crystal  space group  case  functional  remark  result  measured
In3AlO6  R32  R3 order with 38% unlike pairs  SevenNet-0 (machine-learned potential)  -  volume 12 Å³/atom  -
MnFe2  C2/m  -1.6% biaxial strain in the (010) plane  MACE-MPA-0 (machine-learned potential)  -  E_strained − E_unstrained 4.974 meV atom⁻¹; ⟨σ_∥⟩ (tension positive) -5.130 GPa  -
Sc2AlN3  Immm  -  CHGNet 0.3.0+D3(BJ) (machine-learned potential)  -  volume 10 Å³/atom  -
rock-salt PbTe  -  -  DFT-PBEsol  -  volume 33 Å³/atom  volume = 33.90 Å³/atom (diffraction)
ScSbSe2Te  -  sheet  DFT-r2SCAN  doubtful  ionisation energy 4.9 eV  -
Si₄Ta₅TiZr₂  Cmm2  -  DFT (LDA)  -  D(E) averaged from about 0.4 eV below to about 0.4 eV above E_F 0.583 states/eV per atom  -
CdMnSeTe  Cm  -  SevenNet-l3i5 (machine-learned potential)  -  G_Hill 11.55 GPa; E_VRH 31.69 GPa  -
RuPdNiSi6  I4mm  -  DFT-PBEsol  -  D(E) averaged from about 0.2 eV below to about 0.2 eV above E_F 0.299 states/eV per atom  -